Computed values

formula & symmetry & case & method & remark & result & experimental value \\
\hline
NiAs-type SnCu & - & +1% uniaxial strain along [0001], other dimensions held & r2SCAN & - & density of states within about 0.2 eV of the Fermi level 0.306 states/eV per atom; mean Fermi velocity 11.60 10⁵ m/s; energy relative to the unstrained cell 1.044 meV/atom; uniaxial stress, positive in tension 1.710 GPa & - \\
Au1 Cu2 Sn1 & No. 225 & - & LDA & - & density of states within about 0.2 eV of the Fermi level 0.253 states/eV per atom; mean Fermi velocity 11.33 10⁵ m/s & - \\
rock salt vanadium monocarbide & - & +2% biaxial strain in the (001) plane, other dimensions held & rev-vdW-DF2 & - & density of states within about 0.2 eV of the Fermi level 0.598 states/eV per atom; mean Fermi velocity 4.470 10⁵ m/s; energy relative to the unstrained cell 16.91 meV/atom; mean in-plane stress, positive in tension 14.34 GPa & - \\
Al1 As3 Ga2 In1 Sb1 & No. 25 & -4.5% biaxial strain in the (010) plane, other dimensions held & PBEsol & - & density of states within about 0.2 eV of the Fermi level 0.045 states/eV per atom; mean in-plane stress, positive in tension -7.735 GPa & - \\
Mn5Co4Pt & P4/mmm & - & PBE & - & density of states within about 0.2 eV of the Fermi level 0.748 states/eV per atom; spin polarisation near the Fermi level 73.46 %; largest spin moment on one atom 3.210 μB & - \\
AlSbP2F2 & P2/m & - & PBEsol & - & density of states within about 0.2 eV of the Fermi level 0.270 states/eV per atom & - \\
C5 Si3 V2 & No. 156 & - & revTPSS & - & density of states within about 0.2 eV of the Fermi level 0.388 states/eV per atom & - \\
CdSb & P63/mmc & - & PBE & - & density of states within about 0.2 eV of the Fermi level 0.503 states/eV per atom; mean Fermi velocity 9.547 10⁵ m/s; energy relative to the Pbca structure 159.6 meV/atom & - \\
Ga2 Li1 Ru1 & No. 225 & - & PBEsol & - & density of states within about 0.2 eV of the Fermi level 0.405 states/eV per atom; mean Fermi velocity 7.194 10⁵ m/s; Drude plasma energy (mean over directions) 6.652 eV; resistivity times mean free path, ρλ (mean over directions) 8.561 10⁻¹⁶ Ω m² & - \\
TaSi3C4 & P3m1 & - & RPBE+SOC & - & density of states within about 0.2 eV of the Fermi level 0.292 states/eV per atom & - \\
Cu2 In1 & No. 194 & on the lattice of Au2In & r2SCAN & - & density of states within about 0.2 eV of the Fermi level 0.275 states/eV per atom & - \\
Hg1 Pb4 Pd1 & No. 97 & -2% uniaxial strain along [001] & PBE & - & density of states within about 0.2 eV of the Fermi level 0.412 states/eV per atom; energy relative to the unstrained cell 1.627 meV/atom; uniaxial stress, positive in tension -1.033 GPa & - \\
Mo1 N1 Ta1 & No. 129 & - & AM05 & - & density of states within about 0.2 eV of the Fermi level 0.248 states/eV per atom & - \\
Ge2 Si3 Sn1 & No. 156 & -2.4% biaxial strain in the (10-10) plane & PBE & - & density of states within about 0.2 eV of the Fermi level 0.099 states/eV per atom; energy relative to the unstrained cell 12.46 meV/atom; mean in-plane stress, positive in tension -3.529 GPa & - \\
Nb1 Ta1 W2 & No. 10 & +1.5% uniaxial strain along [010] & PBE & - & density of states within about 0.2 eV of the Fermi level 0.723 states/eV per atom; energy relative to the unstrained cell 1.854 meV/atom; uniaxial stress, positive in tension 2.395 GPa & - \\
CoAgCu4 & R-3m & - & r2SCAN & - & density of states within about 0.2 eV of the Fermi level 0.338 states/eV per atom; spin polarisation near the Fermi level -16.50 %; largest spin moment on one atom 1.914 μB & - \\
Hg1 Se1 Sn1 Te1 & No. 123 & - & PBEsol & - & density of states within about 0.2 eV of the Fermi level 0.362 states/eV per atom; mean Fermi velocity 7.121 10⁵ m/s & - \\
Al2 Ga2 N3 Sb1 & No. 6 & -0.75% biaxial strain in the (001) plane & LAK & - & density of states within about 0.2 eV of the Fermi level 0.083 states/eV per atom & - \\
Mg2Ag3In3 & P-6m2 & -1.2% biaxial strain in the (0001) plane & LDA & - & density of states within about 0.2 eV of the Fermi level 0.275 states/eV per atom; energy relative to the unstrained cell 1.738 meV/atom; mean in-plane stress, positive in tension -1.234 GPa & - \\
manganese aluminum boride MAB phase & No. 65 & - & PBE & - & density of states within about 0.2 eV of the Fermi level 0.507 states/eV per atom; spin polarisation near the Fermi level 30.58 %; largest spin moment on one atom 0.413 μB & ordered moment = 0.71 μB (for Mn, 1.6 K, neutron powder diffraction) \\
Ge1 Pd1 Pt1 Si1 & No. 11 & +1% biaxial strain in the (100) plane, other dimensions held & PBEsol & - & density of states within about 0.2 eV of the Fermi level 0.277 states/eV per atom; energy relative to the unstrained cell 3.249 meV/atom; mean in-plane stress, positive in tension 3.404 GPa & - \\
Co3 In2 O2 & No. 166 & - & r2SCAN & - & density of states within about 0.2 eV of the Fermi level 0.601 states/eV per atom; spin polarisation near the Fermi level -72.80 %; largest spin moment on one atom 0.261 μB & - \\
Nb1 V1 & No. 65 & +2.25% shear strain between [100] and [001] & r2SCAN & - & density of states within about 0.2 eV of the Fermi level 1.506 states/eV per atom; mean Fermi velocity 4.167 10⁵ m/s; energy relative to the unstrained cell 0.072 meV/atom; shear stress 0.069 GPa & - \\
Nb1 Ru4 Ta2 Ti1 & No. 65 & at 16 GPa & PBE & - & density of states within about 0.2 eV of the Fermi level 0.854 states/eV per atom & - \\
Ge3 Pb2 Sn1 & No. 119 & - & TPSS & - & density of states within about 0.2 eV of the Fermi level 0.143 states/eV per atom & - \\
cubic scandium mononitride & - & +2.4% uniaxial strain along [110], other dimensions held & WC & - & density of states within about 0.2 eV of the Fermi level 0.027 states/eV per atom & - \\
hafnium monosilicide (HfSi) & No. 62 & on the lattice of TiSi & r2SCAN & - & density of states within about 0.2 eV of the Fermi level 0.174 states/eV per atom & - \\
C5 Nb1 Ta4 & No. 166 & - & SCAN & - & density of states within about 0.2 eV of the Fermi level 0.328 states/eV per atom & - \\
InSn & P63/mmc & - & PBEsol & - & density of states within about 0.2 eV of the Fermi level 0.501 states/eV per atom; mean Fermi velocity 10.41 10⁵ m/s; shear modulus (Hill average) 8.71 GPa; Young's modulus (Hill average) 24.59 GPa; elastic constant C11 51.66 GPa; elastic constant C12 42.00 GPa & - \\
Ba1 Hf1 Zn2 & No. 123 & -1% uniaxial strain along [110] & LDA & - & density of states within about 0.2 eV of the Fermi level 0.641 states/eV per atom; mean Fermi velocity 4.035 10⁵ m/s & - \\
Mo1 Si6 Ta1 V1 & No. 3 & +2.4% biaxial strain in the (001) plane, other dimensions held & AM05 & - & density of states within about 0.2 eV of the Fermi level 0.451 states/eV per atom & - \\
Al5 Ni3 & No. 123 & +1% biaxial strain in the (001) plane & PBEsol & doubtful: the k-mesh, or the interpolation on it, may be too coarse & density of states within about 0.2 eV of the Fermi level 0.287 states/eV per atom & - \\